Calculated properties

r²SCAN predicts that monoclinic Ag2HgSnSeS3 in Cm has a volume of 26 Å³ per atom.

HSE gives monoclinic Ag3VO4 in C2/c a calculated band gap of 2.0 eV.

r²SCAN gives tetragonal Cu2ZnSnS4 in I-42m a formation energy of -0.6 eV per atom. Measurements on Cu2ZnSnS4 (I-4) find a formation enthalpy of -467.6 kJ/mol, or -0.6058 eV/atom.

HSE gives monoclinic CaAlSiO4F in C2/c a lattice thermal conductivity along a at 300 K by the Boltzmann equation in HSE06 of 7.77 W/(m K), a lattice thermal conductivity along b at 300 K by the Boltzmann equation in HSE06 of 6.88 W/(m K), a lattice thermal conductivity along c at 300 K by the Boltzmann equation in HSE06 of 5.55 W/(m K), a free path beyond which half of the heat is carried at 300 K by the Boltzmann equation in HSE06 of 15.8 nm, a mean lattice thermal conductivity with one isotope of each element at 300 K by the Boltzmann equation in HSE06 of 7.12 W/(m K) and a share of the heat-carrying phonons' scattering that is by four-phonon collisions at 300 K by the Boltzmann equation in HSE06 of 8.6 %.